DFT results

K substituting for Y in AlB2-type YB2 (P6/mmm) (1 in 8) was studied in DFT (r2SCAN), where its unit-cell parameter a equals 3.294 Å, its length of lattice vector c equals 3.942 Å, its ⟨dNN⟩ (dopant site, 12-fold coordination) equals 2.804 Å and its change in average atomic volume equals 1.668 %. Calcium substituting for barium in orthorhombic Ba1 Zn5 (Cmcm, #63) (sublattice concentration 1/4) was studied in DFT (r2SCAN), where its unit-cell parameter a equals 10.62 Å, its b lattice parameter equals 8.320 Å, its length of lattice vector c equals 5.231 Å, its ⟨dNN⟩ (dopant site, 21-fold coordination) equals 3.552 Å and its change in average atomic volume equals -1.929 %. Within DFT (r2SCAN), tetragonal As1 Pt1 Sr1 (I4₁md, #109) is found to have a unit-cell parameter a of 4.314 Å and a length of lattice vector c of 14.95 Å. Within hybrid DFT (HSE06), monoclinic Br1 Cs1 Hg1 I2 (P2₁/m, #11) is found to have a unit-cell parameter a of 8.346 Å, a b lattice parameter of 6.926 Å, a length of lattice vector c of 9.190 Å, a crystal density of 4.332 g cm⁻³, an average distance from each atom to its closest neighbor of 2.875 Å and a conventional-cell β of 105.6 °. Antimony substituting for arsenic in orthorhombic As1 Mg1 P1 Si1 (I2₁2₁2₁, #24) (sublattice concentration 1/10) was studied in DFT (r2SCAN), where its unit-cell parameter a equals 5.795 Å, its b lattice parameter equals 5.882 Å, its length of lattice vector c equals 10.49 Å, its ⟨dNN⟩ (dopant site, 4-fold coordination) equals 2.638 Å and its change in average atomic volume equals 1.253 %. hexagonal Ga1 Sc3 (P6₃/mmc, #194) was studied in DFT (r2SCAN), where its unit-cell parameter a equals 6.242 Å, its length of lattice vector c equals 4.978 Å, its crystal density equals 4.045 g cm⁻³, its average distance from each atom to its closest neighbor equals 3.017 Å and its minimum interatomic distance equals 3.011 Å. Mn substituting for Y in Y3ScO6 (R-3) (16.7% Mn) was studied in hybrid DFT (HSE06), where its unit-cell parameter a equals 9.265 Å, its length of lattice vector c equals 10.77 Å, its ⟨dNN⟩ (dopant site, 6-fold coordination) equals 2.158 Å and its change in average atomic volume equals -4.085 %. In experiments on Pt2 Si3 (P63/mmc), a = 3.841, c = 11.924 Å (film, X-ray diffraction). hexagonal Pt2 Si3 (P6₃/mmc, #194) was studied in DFT (r2SCAN), where its unit-cell parameter a equals 3.909 Å and its length of lattice vector c equals 12.01 Å. Ca2Pd3Ag (R-3m) was studied in DFT (r2SCAN), where its unit-cell parameter a equals 5.527 Å and its length of lattice vector c equals 13.22 Å. Titanium substituting for nickel (site 1 of 2) in trilayer nickelate La₄Ni₃O₈ (sublattice concentration 1/6) was studied in DFT (r2SCAN), where its unit-cell parameter a equals 3.990 Å, its length of lattice vector c equals 26.25 Å, its ⟨dNN⟩ (dopant site, 4-fold coordination) equals 1.942 Å and its change in average atomic volume equals 2.794 %. tetragonal Al1 Rh2 Ta1 (P4/mmm, #123) was studied in DFT (r2SCAN), where its unit-cell parameter a equals 2.885 Å, its length of lattice vector c equals 6.920 Å, its crystal density equals 11.93 g cm⁻³, its average distance from each atom to its closest neighbor equals 2.624 Å and its minimum interatomic distance equals 2.571 Å. Ga substituting for As (8-fold site) in NbAs2 (C2/m) (1 in 24) was studied in DFT (r2SCAN), where its unit-cell parameter a equals 9.397 Å, its b lattice parameter equals 3.421 Å, its length of lattice vector c equals 7.830 Å, its ⟨dNN⟩ (dopant site, 8-fold coordination) equals 2.955 Å and its change in average atomic volume equals 0.051 %. tetragonal ordered ZrIn₀.₅Al₀.₅ (I4̄m2, #119) was studied in DFT (r2SCAN), where its unit-cell parameter a equals 4.167 Å and its length of lattice vector c equals 9.719 Å. Within DFT (r2SCAN), cubic Mo1 Nb1 (Fd3̄m, #227) is found to have a unit-cell parameter a of 6.433 Å, a crystal density of 9.426 g cm⁻³, an average distance from each atom to its closest neighbor of 2.785 Å and a minimum interatomic distance of 2.785 Å. Within DFT (r2SCAN), tellurium substituting for phosphorus in tetragonal Ge1 Hg2 P4 Si1 (I4̄, #82) (sublattice concentration 1/20) is found to have a unit-cell parameter a of 5.738 Å, a length of lattice vector c of 10.87 Å, a ⟨dNN⟩ (dopant site, 4-fold coordination) of 2.776 Å and a change in average atomic volume of 2.790 %. Lead substituting for indium in cubic In1 Mn4 Nb1 (F4̄3m, #216) (sublattice concentration 1/4) was studied in DFT-PBEsol, where its unit-cell parameter a equals 6.800 Å, its ⟨dNN⟩ (dopant site, 16-fold coordination) equals 2.869 Å and its change in average atomic volume equals 0.767 %. Within DFT (r2SCAN), silicon substituting for phosphorus (site 4 of 4) in monoclinic Al2 B1 In1 P4 (Pm, #6) (sublattice concentration 1/16) is found to have a unit-cell parameter a of 6.632 Å, a b lattice parameter of 3.740 Å, a length of lattice vector c of 6.707 Å, a ⟨dNN⟩ (dopant site, 4-fold coordination) of 2.372 Å and a change in average atomic volume of 0.078 %. Within hybrid DFT (HSE06), sulfur substituting for fluorine (site 1 of 3) in monoclinic Bi1 F5 Ni1 (C2/c, #15) (sublattice concentration 1/20) (remark: not the ground state) is found to have a unit-cell parameter a of 9.251 Å, a b lattice parameter of 6.667 Å, a length of lattice vector c of 8.026 Å, a ⟨dNN⟩ (dopant site, 2-fold coordination) of 2.313 Å and a change in average atomic volume of 3.901 %. Ge substituting for C (site 3 of 8) in Ta3Si5C8 (P3m1) (3.12% Ge) was studied in DFT (r2SCAN), where its unit-cell parameter a equals 3.184 Å, its length of lattice vector c equals 21.85 Å, its ⟨dNN⟩ (dopant site, 4-fold coordination) equals 2.351 Å and its change in average atomic volume equals 1.620 %. KLaTi2O6 (Imm2) was studied in DFT (r2SCAN), where its unit-cell parameter a equals 5.522 Å, its b lattice parameter equals 7.785 Å and its length of lattice vector c equals 5.534 Å. BaLaTe2 (P4/mmm) was studied in DFT (r2SCAN), where its unit-cell parameter a equals 4.769 Å and its length of lattice vector c equals 6.738 Å. monoclinic Mn1 O3 Zn2 (Cc, #9) was studied in DFT (r2SCAN), where its unit-cell parameter a equals 5.644 Å, its b lattice parameter equals 9.793 Å and its length of lattice vector c equals 5.599 Å. Ca2Pd4AgSb3 (P-4m2) was studied in DFT (r2SCAN), where its unit-cell parameter a equals 4.500 Å and its length of lattice vector c equals 10.81 Å. tetragonal In1 P1 Sr1 (P4/nmm, #129) was studied in DFT (r2SCAN), where its unit-cell parameter a equals 4.349 Å, its length of lattice vector c equals 9.237 Å, its crystal density equals 4.437 g cm⁻³, its average distance from each atom to its closest neighbor equals 2.661 Å and its minimum interatomic distance equals 2.453 Å. Within DFT (r2SCAN), Ba substituting for Sr (8-fold site) in Sr5In3 (Fmmm) (1 in 20) is found to have a unit-cell parameter a of 12.47 Å, a b lattice parameter of 12.47 Å, a length of lattice vector c of 16.50 Å, a ⟨dNN⟩ (dopant site, 8-fold coordination) of 3.793 Å and a change in average atomic volume of 0.839 %. Within DFT (r2SCAN), Os substituting for Ru in Ta2RuNiSn2 (I-42d) (1 in 4) is found to have a unit-cell parameter a of 6.089 Å, a length of lattice vector c of 12.13 Å, a ⟨dNN⟩ (dopant site, 8-fold coordination) of 2.661 Å and a change in average atomic volume of 0.307 %. Aluminum substituting for silicon (next to 9 Si, 4 Ti and 1 W) in orthorhombic Si8 Ti3 W1 (C222, #21) (sublattice concentration 1/16) was studied in DFT (r2SCAN), where its unit-cell parameter a equals 8.196 Å, its b lattice parameter equals 8.539 Å, its length of lattice vector c equals 4.754 Å, its ⟨dNN⟩ (dopant site, 14-fold coordination) equals 2.813 Å and its change in average atomic volume equals 0.848 %. monoclinic Ni1 Pd1 Ru2 Si4 (Pm, #6) was studied in DFT (r2SCAN), where its unit-cell parameter a equals 5.547 Å, its b lattice parameter equals 3.053 Å, its length of lattice vector c equals 6.329 Å, its crystal density equals 7.430 g cm⁻³, its average distance from each atom to its closest neighbor equals 2.377 Å and its mean bond length at the Si site for 6-fold coordination equals 2.443 Å. Within DFT-PBEsol, a (0001)-cut slab of Co (approximately 15 Å thick) is found to have a unit-cell parameter a of 4.514 Å, an average distance from each atom to its closest neighbor of 2.295 Å and a vertical height h between the lowest and highest atoms of 13.31 Å. Mn substituting for Cu in Cu2ZnSnSe4 (I-42m) (1 in 8) was studied in DFT (r2SCAN), where its unit-cell parameter a equals 5.740 Å, its length of lattice vector c equals 11.45 Å, its ⟨dNN⟩ (dopant site, 4-fold coordination) equals 2.522 Å and its change in average atomic volume equals 1.989 %. triclinic Au1 Ga1 Te2 (P1, #1) was studied in r²SCAN+D3(BJ), where its unit-cell parameter a equals 4.337 Å, its b lattice parameter equals 7.527 Å and its length of lattice vector c equals 8.188 Å. Mn substituting for Cu in AgCuHgSnS4 (I-4) (1 in 8) was studied in DFT (r2SCAN), where its unit-cell parameter a equals 5.767 Å, its length of lattice vector c equals 11.15 Å, its ⟨dNN⟩ (dopant site, 4-fold coordination) equals 2.403 Å and its change in average atomic volume equals 1.071 %.